Simulation summary

## Ni$_{3}$PdCo$_{3}$ (100) in #107, film thickness 3.8 Å
r2SCAN results
total magnetic moment per atom: 1.3 μ_B/atom

## FeSb$_{2}$ (iron diantimonide) in #58
LDA results
cell volume per atom: 19 A^3/atom
measured: volume 20.32 Å³/atom (diffraction)

## Fe5Pt4Ni7 in Pmmm, Al substituting for Fe (site 2 of 3), 20% Al
PBEsol+DMFT results
largest paramagnetic-state d-shell local moment at long times: 2.702 Bohr magnetons
largest instantaneous d-shell magnetic moment: 2.878 Bohr magnetons

## TaNbPt4Al10 in Cmmm
PBEsol results
remark: doubtful: the cells may differ in a second way, such as a distortion that only some of them made, so their differences needn't come from the stated change
enthalpy of mixing ΔH$_{mix}$ from the I4/mmm end members NbPt$_{2}$Al$_{5}$ and TaPt$_{2}$Al$_{5}$: 4.637 meV atom⁻¹